First-principles data

| formula | symmetry | system | method | remark | theoretical bandgap [eV] | lab value |
|---|---|---|---|---|---|---|
| Na₂CdGe₂Se₆ | Cc | - | LAK | - | 2.04 | - |
| PbCu₂O₂ | C2/c | r2SCAN-optimized structure | hybrid DFT (HSE06) | - | 1.58 | band gap 1.7 eV (powder, optical measurement) |
| double perovskite Ba2MgWO6 | Fm-3m | on the r2SCAN structure | PBE0 | - | 5.10 | - |
| Y3Sc2Al3O12 | Ia-3d | on the r2SCAN structure | HISS | - | 7.03 | band gap 6.0 eV (garnet, 298 K) |
| monoclinic NiP₂ | - | - | DFT-PBEsol | - | 0.23 | band gap 0.73 eV (optical absorption edge at room temperature) |
| KEuGeS₄ | P2₁ | - | hybrid DFT (HSE06) | - | 0.99 | band gap 1.71 eV |
| vacancy-ordered layered perovskite Cs₃Bi₂Br₉ | - | based on the r²SCAN-rVV10 crystal structure | G₀W₀@r²SCAN | - | 4.09 | optical gap 2.46 eV (layered vacancy-ordered perovskite, powder, UV-vis reflectance) |
| Ba₃ThSe₇ | Imm2 | - | BLYP | - | 0.94 | - |
| ZnAl2O4 spinel | Fd-3m | on the r2SCAN structure | G₀W₀@PBE | - | 6.83 | - |
| pseudo-hollandite TlCr₅Se₈ | - | r2SCAN-optimized structure | PBEsol+DMFT at 600 K, paramagnetic | - | 0.70 | - |
| MgS | F-43m | on the r2SCAN structure | r²SCAN0 | - | 5.60 | - |
| CsTmCdTe₃ | Cmcm | - | r²SCAN+rVV10 | 4f levels left out | 1.84 | band gap 2.01 eV (orthorhombic) |
| LiNbO3-type LiTaO₃ | - | - | HSEsol | - | 5.41 | band gap 4.7 eV |
| stibnite (Sb₂S₃) | - | - | B3LYP | - | 2.45 | band gap 1.7 eV (orthorhombic stibnite, single crystal, optical absorption) |
| α-Mg₃Sb₂ | - | - | HSE06+D3 | - | 0.56 | band gap 0.82 eV (hexagonal) |
| K₃Ta₂AsS₁₁ | Cc | - | DFT-PBEsol | - | 1.75 | optical gap 2.21 eV (powder, electronic absorption spectroscopy) |